DFT results

## F4 Li1 Y1 in P4/mmm, no. 123
PBEsol results
atomic volume: 12 Å³/atom
experiment: F4 Li1 Y1 (I41/a): volume = 11.93 Å³/atom (diffraction)

## Cu2 Mg1 S2 Si1 Te2 in C2, no. 5
PBEsol results
ΔEf: -0.5 eV per atom

## HfS2 in R-3m, at 1 GPa
r²SCAN+D3(BJ) results
remark: without LO-TO splitting
highest Γ-point phonon frequency: 345 cm⁻¹
experiment: HfS2 (1T, P-3m1) at ambient pressure: highest zone-centre phonon = 337.4 cm⁻¹ (single crystal, 300 K, Raman scattering)

## cubic spinel ZnIn2O4
AM05 results
remark: doubtful: it includes the strain energy of another functional's geometry
ΔEf: -1.5 eV per atom

## Ga1 In1 Na2 Te4 in I-4, no. 82
PET-OMAD-S (machine-learned potential) results
stiffness matrix element C44: 8.05 GPa
polycrystalline Poisson's ratio ν (Hill average): 0.410
polycrystalline P-wave velocity: 2.456 km s⁻¹
transverse sound velocity vt of the polycrystalline aggregate: 0.961 km s⁻¹
θD from the mean sound velocity: 98.86 K

## I5 In4 Rb1 in I4/m, no. 87, ε_biax = +1.5% in the (001) plane
PET-OMAD-S (machine-learned potential) results
strain energy: 2.413 meV/atom
average in-plane stress (tensile positive): 0.604 GPa

## Ag1 Cs1 in Pm-3m, no. 221
PET-MAD-S 1.6 (machine-learned potential) results
atomic volume: 43 Å³/atom

## ordered TaW0.5Mo0.5 in P4mm, no. 99
EAM (force field) results
G_Hill: 95.90 GPa
Hill Young's modulus EH: 252.9 GPa
stiffness matrix element C11: 333.1 GPa
stiffness matrix element C12: 179.1 GPa
stiffness matrix element C13: 179.9 GPa
stiffness matrix element C33: 345.8 GPa

## Al1 Na1 S1 Se1 in C2, no. 5
HSE06 results
density: 2.743 g/cm3
average nearest-neighbor distance ⟨dNN⟩: 2.449 Å
length of lattice vector a: 8.590 Å
cell parameter along the b axis: 9.284 Å
c-axis lattice parameter: 6.064 Å
lattice angle β of the conventional cell: 126.3 degrees

## Al3 Ir2 Pd1 Zr3 in P-62m, no. 189
BLYP results
ΔEf: -1.0 eV per atom

## As1 Cs1 Mg4 P2 in P4/mmm, no. 123
r2SCAN results
ΔEf: -0.8 eV per atom

## Au, +0.75% axial strain in the [111] direction
r²SCAN+D4 results
calculated Eg: 0.0 eV
experiment: unstrained Au (Fm-3m): band gap = 0 eV (a metal, no gap)